crystal  symmetry  case  method  remark  result  observed
Tl2ZrS3  P21/m  V_Zr^{×}, supercell of 24 atoms  revPBE0  -  calculated widest DOS gap near the Fermi level EF 1.644 eV; calculated energy separation between the highest filled and lowest empty states 1.644 eV  -
Pb2Ti4O9F2  C2/m  -  r²SCAN  -  lattice parameter along the a axis 14.77 Å; cell length b 3.818 Å; lattice constant c 10.27 Å  a = 14.63, b = 3.83 Å (powder, synchrotron X-ray Rietveld refinement, on the paper's own axes)
In3GaTe3Se  Pm  -  rev-vdW-DF2  -  ΔH_mix relative to In3GaSe4 (R3m) and In3GaTe4 (R3m) 15.59 meV/atom  -
carbon (C)  R-3m  P_C (site 1 of 2), on 1 of 64 sublattice sites  r²SCAN  doubtful: it includes the strain energy of another functional's geometry  ΔE_sub 3.29 eV  -
HfPd3  Pm-3m  Pd_Hf^{×}, supercell of 32 atoms  rev-vdW-DF2  doubtful  D(E) averaged from about 0.4 eV below to about 0.4 eV above EF 0.343 states/eV per atom  -
Ga5AlSb6  Pm  As_Sb (site 5 of 6), on 1 of 12 sublattice sites  optB88-vdW  -  calculated energy separation between the highest filled and lowest empty states 0.000 eV  -
Sc2HfZr5N8  I4/mmm  -  N12  -  calculated band-gap energy 0.00 eV  -
TaW3Mo4  Immm  (010) surface plane, slab thickness = 8.9 Å  HISS  doubtful: it includes the strain energy of another functional's geometry  E_surf 3.69 J/m^2  -